DFT results

Calculations on Sb at the Be position in zinc-blende BeS (1 in every 16 substituted) with HSE yield a calculated largest eigenvalue gap in the neighborhood of the Fermi level of 1.848 eV and a calculated energy separation between the highest filled and lowest empty states of 0.000 eV. When undoped BeS (F-43m) is measured, the band gap is 5.5 eV.
Calculations on Si at the Ge position in K2MgGeS4 (space group C2) (1 in every 4 substituted) with GGA-PBEsol yield a calculated largest eigenvalue gap in the neighborhood of the Fermi level of 2.916 eV and a calculated energy separation between the highest filled and lowest empty states of 2.916 eV.
Calculations on Au at the Hf position in 1T-HfS2 (1 in every 9 substituted) with HSE yield a calculated largest eigenvalue gap in the neighborhood of the Fermi level of 0.961 eV, a calculated energy separation between the highest filled and lowest empty states of 0.961 eV, a total magnetic moment per cell of 1 Bohr magnetons and a highest spin magnetic moment among all atomic sites of 0.205 Bohr magnetons. As measured, undoped HfS2 (P-3m1) has a band gap of 2.0 eV (indirect).
Calculations on a neutral vacant Se site in HgZnSe2 (space group P-4m2) (simulation box of 32 atoms) with GGA-PBEsol yield a calculated largest eigenvalue gap in the neighborhood of the Fermi level of 0.804 eV and a calculated energy separation between the highest filled and lowest empty states of 0.804 eV.
With HSE06+D3(BJ), we obtain for Zr at the Ti position in TiSn3S2Se6 (space group P3m1) (1 in every 4 substituted) a calculated largest eigenvalue gap in the neighborhood of the Fermi level of 0.761 eV and a calculated energy separation between the highest filled and lowest empty states of 0.761 eV.
Calculations on Sn at the Bi position (site 1 of 2) in SiBi4Te7 (space group P-3m1) (1 in every 16 substituted) with HSE yield a calculated largest eigenvalue gap in the neighborhood of the Fermi level of 0.607 eV and a calculated energy separation between the highest filled and lowest empty states of 0.000 eV.
With HSE, we obtain for Pb at the Al position in GaAlS2Se (space group Cm) (1 in every 6 substituted) a calculated largest eigenvalue gap in the neighborhood of the Fermi level of 1.511 eV, a calculated energy separation between the highest filled and lowest empty states of 0.516 eV, a total magnetic moment per cell of 1 Bohr magnetons and a highest spin magnetic moment among all atomic sites of 0.234 Bohr magnetons.
With GGA-PBEsol, we obtain for a neutral O vacancy (site 1 of 2) in LiBC2O4F2 (space group Cmcm) (40-atom cell) (remark: doubtful) a calculated largest eigenvalue gap in the neighborhood of the Fermi level of 2.770 eV.
With vdW-DF3-opt2, we obtain for CuAl2Se3I (space group Cm) a calculated largest eigenvalue gap in the neighborhood of the Fermi level of 1.068 eV and a calculated energy separation between the highest filled and lowest empty states of 1.068 eV.
With GW (G₀W₀@r2SCAN), we obtain for K2MnSe2 (space group Ibam) (remark: not the ground state) a calculated largest eigenvalue gap in the neighborhood of the Fermi level of 2.652 eV and a calculated energy separation between the highest filled and lowest empty states of 2.652 eV.
Calculations on In at the Ta position in M'-type YTaO4 (1 in every 4 substituted) with HSE yield a calculated largest eigenvalue gap in the neighborhood of the Fermi level of 3.697 eV, a calculated energy separation between the highest filled and lowest empty states of 1.872 eV, a total magnetic moment per cell of 2 Bohr magnetons and a highest spin magnetic moment among all atomic sites of 0.668 Bohr magnetons. In the lab, YTaO4 (P2/c) shows an optical gap of 5.1 eV (at an unstated temperature, from absorption and luminescence, on a powder).
Calculations on a neutral vacant Gd site (5-fold site) in Gd2Cl3 (space group C2/m) (simulation box of 30 atoms) with HSE yield a calculated largest eigenvalue gap in the neighborhood of the Fermi level of 0.508 eV, a calculated energy separation between the highest filled and lowest empty states of 0.508 eV, a total magnetic moment per cell of 80 Bohr magnetons and a highest spin magnetic moment among all atomic sites of 7.163 Bohr magnetons. In experiments on undoped Gd2Cl3 (C2/m), the band gap is 0.85 eV (electrical measurements).
Calculations on As at the Sn position in ilmenite ZnSnO3 (1 in every 8 substituted) with HSE yield a calculated largest eigenvalue gap in the neighborhood of the Fermi level of 3.041 eV and a calculated energy separation between the highest filled and lowest empty states of 0.000 eV. Experimentally, undoped ZnSnO3 (R-3) has an optical gap of 3.7 eV (at an unstated temperature, by optical absorption).
Calculations on SrCaPb2Te4 (space group P2/m) with HSE yield a calculated largest eigenvalue gap in the neighborhood of the Fermi level of 2.059 eV and a calculated energy separation between the highest filled and lowest empty states of 2.059 eV.
Calculations on Pb substituting for Al (site 4 of 6) in GaAl3As4 (space group R3m) (1 in 18) with MN15 (remark: doubtful) yield a calculated largest eigenvalue gap in the neighborhood of the Fermi level of 1.447 eV, a calculated energy separation between the highest filled and lowest empty states of 1.447 eV and a total magnetic moment per cell of 1 Bohr magnetons. In the lab, undoped Ga0.25Al0.75As (alloy, F-43m) shows a band gap of 2.0 eV (300 K, indirect, Schottky barrier photoresponse).
Calculations on BaZrO3 (space group I4/mcm) with HISS yield a calculated largest eigenvalue gap in the neighborhood of the Fermi level of 5.555 eV and a calculated energy separation between the highest filled and lowest empty states of 5.555 eV. In the lab, BaZrO3 (Pm-3m) shows a band gap of 5.02 eV (powder, diffuse reflectance).
With HSE, we obtain for Ga7Te10 (space group R32) a calculated largest eigenvalue gap in the neighborhood of the Fermi level of 1.614 eV and a calculated energy separation between the highest filled and lowest empty states of 1.614 eV.
With DD-RSH-CAM, we obtain for W4Se3Te5 (space group P3m1) a calculated largest eigenvalue gap in the neighborhood of the Fermi level of 1.091 eV and a calculated energy separation between the highest filled and lowest empty states of 1.091 eV.
Calculations on Pd substituting for Ag in chalcopyrite AgGaS2 (space group I-42d) (25% Pd) with vdW-DF2 (remark: doubtful) yield a calculated largest eigenvalue gap in the neighborhood of the Fermi level of 0.378 eV. Measurements on undoped AgGaS2 (I-42d) find a band gap of 2.7 eV.
Calculations on Pb substituting for Sb (site 2 of 3) in ScSb3Se3Te3 (space group Cm) (1 in 9) with HSE06+D3(BJ) yield a calculated largest eigenvalue gap in the neighborhood of the Fermi level of 0.503 eV and a calculated energy separation between the highest filled and lowest empty states of 0.000 eV.
Calculations on InVO4-III with GW (G₀W₀@r2SCAN) yield a calculated largest eigenvalue gap in the neighborhood of the Fermi level of 5.524 eV and a calculated energy separation between the highest filled and lowest empty states of 5.524 eV.
Calculations on Pb2Sn2S3Se (space group P4mm) with HSE (remark: doubtful: the cells may differ in a second way, such as a distortion that only some of them made, so their differences needn't come from the stated change) yield a calculated largest eigenvalue gap in the neighborhood of the Fermi level of 0.214 eV.
With BLYP, we obtain for Cs3RhF6 (space group R-3) a calculated largest eigenvalue gap in the neighborhood of the Fermi level of 2.004 eV and a calculated energy separation between the highest filled and lowest empty states of 2.004 eV.
With HISS, we obtain for Sn substituting for Mg in MgTa2O6 (space group P42/mnm) (1 in 4) a calculated largest eigenvalue gap in the neighborhood of the Fermi level of 2.763 eV and a calculated energy separation between the highest filled and lowest empty states of 1.477 eV. When MgTa2O6 (P42/mnm) is measured, the optical gap is 4.28 eV (at an unstated temperature, from the absorption edge in transmission, on a single crystal).
Calculations on Zn at the Li position (site 2 of 2) in antifluorite Li6CoO4 (1 in every 24 substituted) with HSE yield a calculated largest eigenvalue gap in the neighborhood of the Fermi level of 2.871 eV, a calculated energy separation between the highest filled and lowest empty states of 2.871 eV, a total magnetic moment per cell of 11 Bohr magnetons and a highest spin magnetic moment among all atomic sites of 2.563 Bohr magnetons.
With HSE, we obtain for RbNaTa2O6 (space group P4/mmm) a calculated largest eigenvalue gap in the neighborhood of the Fermi level of 3.520 eV and a calculated energy separation between the highest filled and lowest empty states of 3.520 eV.
With AM05, we obtain for γ-TeO2 a calculated largest eigenvalue gap in the neighborhood of the Fermi level of 2.980 eV and a calculated energy separation between the highest filled and lowest empty states of 2.980 eV. Experimentally, TeO2 (P41212) has a band gap of 3.58 eV (powder, 295 K, diffuse reflectance).
With HSE, we obtain for Ge at the Sb position (site 1 of 2) in SnSb4Te7 (space group P-3m1) (1 in every 12 substituted) a calculated largest eigenvalue gap in the neighborhood of the Fermi level of 0.331 eV and a calculated energy separation between the highest filled and lowest empty states of 0.000 eV.
Calculations on PdGeS3 (space group C2/m) with HSE yield a calculated largest eigenvalue gap in the neighborhood of the Fermi level of 2.223 eV and a calculated energy separation between the highest filled and lowest empty states of 2.223 eV.
With HISS, we obtain for Be at the Mg position in geikielite (MgTiO3) (space group R-3) (1 in every 8 substituted) a calculated largest eigenvalue gap in the neighborhood of the Fermi level of 6.018 eV and a calculated energy separation between the highest filled and lowest empty states of 6.018 eV. Experimentally, undoped MgTiO3 (geikielite, R-3) has a band gap of 3.7 eV.
With HSE, we obtain for AlSeO4F (space group P-1) a calculated largest eigenvalue gap in the neighborhood of the Fermi level of 5.904 eV and a calculated energy separation between the highest filled and lowest empty states of 5.904 eV.
Calculations on Pb substituting for Al in YAlO3 (space group Pnma) (1 in 8) with DD-RSH-CAM yield a calculated largest eigenvalue gap in the neighborhood of the Fermi level of 3.070 eV, a calculated energy separation between the highest filled and lowest empty states of 2.526 eV, a total magnetic moment per cell of 1 Bohr magnetons and a highest spin magnetic moment among all atomic sites of 0.356 Bohr magnetons.